{"formula": "GeSnS3Se", "sg": "P3m1", "xc": "HSE06", "calculated lowest direct bandgap [eV]": 1.361}
{"formula": "hexagonal InGaO3", "sg": "P63/mmc", "case": "+1.5% uniaxial strain along [0001]", "xc": "PBEsol", "calculated lowest direct bandgap [eV]": 1.689, "measured": "unstrained InGaO3 (β-Ga2O3 type, C2/m): band gap = 3.3 eV (approximate)"}
{"formula": "h-BN", "sg": "P6₃/mmc", "case": "-0.75% [0001] uniaxial strain", "xc": "r²SCAN", "calculated lowest direct bandgap [eV]": 4.149, "measured": "BN (hexagonal (h-BN), P63/mmc): smallest direct gap = 6.45 eV (film, doped, 300 K, photocurrent excitation spectroscopy)"}
{"formula": "rock-salt MgS", "xc": "optB88-vdW", "calculated lowest direct bandgap [eV]": 3.796}
{"formula": "AlGaInScS₆", "sg": "R3", "xc": "GW (G₀W₀@PBE)", "calculated lowest direct bandgap [eV]": 2.635}
{"formula": "magnesium zinc oxide (MgZn₃O₄)", "sg": "Pmm2", "xc": "PBE+U", "calculated lowest direct bandgap [eV]": 2.120, "measured": "MgZn3O4 (alloy, P63mc): band gap = 3.83 eV (film, optical absorption)"}
{"formula": "lithium bromide (LiBr)", "sg": "P6₃/mmc", "case": "ε_biax = -3% in the (101̄0) plane", "xc": "PW91", "calculated lowest direct bandgap [eV]": 5.052, "measured": "unstrained LiBr (Fm-3m): band gap = 7.6 eV"}
{"formula": "KGeI₃", "sg": "R3m", "xc": "mBJ", "calculated lowest direct bandgap [eV]": 1.289}
{"formula": "lanthanum lutetium copper oxide (LaLuCu₂O₄)", "sg": "C2/m", "xc": "PBE", "calculated lowest direct bandgap [eV]": 2.599}
{"formula": "indium gallium aluminum phosphide (InGaAlP₃)", "sg": "P3m1", "case": "sheared by +1.5% between the [0001] and [112̄0] axes", "xc": "HSE06@PBE", "calculated lowest direct bandgap [eV]": 1.743}
{"formula": "MgZnO2", "sg": "P3m1", "case": "-1.5% biaxial strain in the (11-20) plane", "xc": "PBE", "calculated lowest direct bandgap [eV]": 1.710, "measured": "MgZnO2 (alloy, P63mc): band gap = 4.5 eV (film)"}
{"formula": "cubic perovskite TiPbO₃", "xc": "PBEsol0", "calculated lowest direct bandgap [eV]": 3.413}